Computed values

Formula; Space group; System; Functional; Remark; Result; experimental value
Ba3Sr3Zn2CdIn3; Imm2; -; PET-OMAD-S (machine-learned potential); -; average volume per atom 33 Å³ per atom; -
Ge13C; I-4m2; -; PET-OMat-S (machine-learned potential); -; "single-crystal elastic constant C44 54.35 GPa; Poisson's ratio (Hill) 0.213; theoretical Vickers hardness (Hv, empirical model) 6.670 GPa; aggregate compressional wave velocity VP 4.841 km s⁻¹; speed of sound (shear waves, polycrystal) 2.925 km s⁻¹; θD from elastic constants 343.7 K"; -
AgSO3; P2_1/m; -; DFT (PBEsol); doubtful; length of lattice vector a 5.737 Å; -
AlGaTa2O8; Cm; -; hybrid DFT (HSE06); -; calculated band gap Eg 5.6 eV; -
Ta2TiMoSi4; Pmm2; uniaxial strain ε = +1% along [010]; DFT (r2SCAN); -; "first-shell Mo bond distance (max.) 2.593 Å; mean ε_trans -0.465 %"; -
SrGa2PtO6; R-3; -; DFT (r2SCAN); -; "orientationally averaged effective hole mass (harmonic average) 2.310 m_e; median energy of optical transitions 7.567 eV"; -
TiCoIrAg; P4_222; -; PET-OMat-S (machine-learned potential); without LO-TO splitting; maximum zone-center phonon frequency (no LO-TO splitting) 344 cm^-1; -
Co2NiSi2; P3m1; fixed Pd2NiSi2 cell; DFT (PBEsol); -; "average nearest-neighbour interatomic distance 2.412 Å; average distance from the Co site to its 8 nearest neighbors 2.508 Å"; -
TiB2; R-3m; -; rMS-RPBEl; -; E_form -0.7 eV atom⁻¹; TiB2 (P6/mmm): formation enthalpy -323.9 kJ/mol, or -1.119 eV/atom
ZrWCoSi2; I-4m2; +3% biaxial strain in the (001) plane; DFT (PBEsol); -; magnetization M 0.2 Bohr magnetons per atom; -
LaAuO2; Pnnm; +0.5% isotropic strain within the (010) plane; optB88-vdW; -; average volume per atom 17 Å³ per atom; -
YGa12; Fm-3m; -; DFT (PBEsol); -; "Poisson's ratio (Hill) 0.351; aggregate compressional wave velocity VP 3.908 km s⁻¹; speed of sound (shear waves, polycrystal) 1.873 km s⁻¹; θD from elastic constants 221.6 K"; -
KLa2NbO6; R3; -; MACE-MPA-0 (machine-learned potential); -; "isotropic shear modulus μ (Hill approximation) 33.79 GPa; VRH Young's modulus 88.06 GPa; single-crystal elastic constant C11 158.3 GPa; single-crystal elastic constant C12 84.50 GPa; single-crystal elastic constant C13 36.15 GPa; single-crystal elastic constant C33 89.90 GPa"; -
MoMn3S4; P-43m; -; DFT (PBEsol); doubtful; E_form -0.5 eV atom⁻¹; -
Ta2RhPt; Cmmm; -; MACE-MPA-0 (machine-learned potential); -; average volume per atom 16 Å³ per atom; -
Ce2FeRuSi2; P-4m2; -; DFT (PBEsol); -; calculated band gap Eg 0.0 eV; -
AlB2-type CrB2; P6/mmm; +0.5% uniaxial strain along [0001]; SevenNet-l3i5 (machine-learned potential); -; average volume per atom 8 Å³ per atom; unstrained CrB2 (P6/mmm): volume 7.82 Å³/atom (diffraction)
Ba2Ag4InPb3; P-4m2; -; r²SCAN+rVV10+SOC; -; E_form -0.3 eV atom⁻¹; -
wurtzite BeO; -; uniaxial strain ε = -2.4% along [1-100]; Tersoff (force field); -; "strain-induced change in total energy 5.931 meV per atom; longitudinal stress in uniaxial tension (+) or compression (−) -10.65 GPa"; -
FeIn4; Im-3m; -; PET-OMat-S (machine-learned potential); -; bulk modulus B 66 GPa; -
HfZr3Se6Te2; P3m1; at 4.5 GPa; HSE06+D3(BJ); -; calculated band gap Eg 0.0 eV; -
C2H6Zn; P2_1/c; -; rVV10; doubtful; orientationally averaged effective hole mass (harmonic average) 2.618 m_e; -
CaSnO3; R-3; strained +2.25% in shear between [0001] and [1-100]; DFT (PBEsol); -; calculated band gap Eg 3.0 eV; unstrained CaSnO3 (R-3): band gap 4.4 eV (powder, optical absorption)
Co2Ag3Al3; P4/mmm; under 7.5 GPa; MACE-MPA-0 (machine-learned potential); -; average volume per atom 14 Å³ per atom; -
Pb4SSeTe2; C2; -; GFN1-xTB (tight binding); -; average volume per atom 28 Å³ per atom; -
HfZrSnS6; R-3; -; rev-vdW-DF2; -; calculated band gap Eg 0.4 eV; -
Sr3RhC3P2N; Pm; -; DFT (r2SCAN); -; E_form -0.5 eV atom⁻¹; -
Fe2PtAl3; P4/mmm; -; DFT (r2SCAN); -; "density of states within about 0.2 eV of the Fermi energy 0.667 states/eV per atom; spin polarization around the Fermi energy -38.31 %; maximum site-projected spin moment 0.170 μB"; -
FePbGe; P4_2/mcm; -; DFT (PBEsol); -; average volume per atom 17 Å³ per atom; -
HfTaTi2O8; C2/m; -; DFT (LDA); doubtful: it includes the strain energy of another functional's geometry; E_form -3.5 eV atom⁻¹; -
Hf3TiO8; I-42m; -; WC; doubtful: it includes the strain energy of another functional's geometry; E_form -3.6 eV atom⁻¹; -
Zn2LaAuTe4; P2/m; under 2 GPa; DFT (r2SCAN); doubtful: the cell's symmetry or starting geometry may have kept it from a lower structure; average volume per atom 27 Å³ per atom; -